Simulation summary

When Mg₂WO₅ (space group Cmcm) is calculated with r2SCAN+D3(BJ)-ATM, the volume is 11.9 Å³/atom. We ran r²SCAN on Na₃Sc₂AlSb₃H₃ (space group R3) and found that its calculated minimum direct energy gap is 0.921 eV. When Mn₂Fe₂Ni (space group I4mm) ([001] axis strained uniaxially by +1%) is calculated with r2SCAN+rVV10, the net spin moment is 2.81 μ_B/atom. When Ga2SbTe2Se2 (space group Cm) is calculated with LAK (remark: doubtful: it includes the strain energy of another functional's geometry), the excess enthalpy over a mechanical mixture of I4/m Ga₂SbSe₄ and I4/m Ga₂SbTe₄ is 7.068 meV per atom. We ran MN15-L on Cs₂SrRuO₆ (space group Fm3̄m) (remark: doubtful) and found that its directionally averaged hole effective mass (harmonic mean) is 3.608 m_e. When chalcopyrite zinc silicon diarsenide (P = 1 GPa) is calculated with PBEsol (remark: without LO-TO splitting), the highest phonon wavenumber at q = 0 (without LO–TO splitting) is 395 cm^-1. We ran r²SCAN on InGaAl6N8 (space group P3m1) and found that its enthalpy of formation is -1.26 eV/atom. We ran PET-MAD-S 1.6 (machine-learned potential) on TlI (space group Fm-3m) and found that its volume is 43.6 Å³/atom. In experiments on TlI (Pm-3m), the volume is 36.99 Å³/atom (diffraction).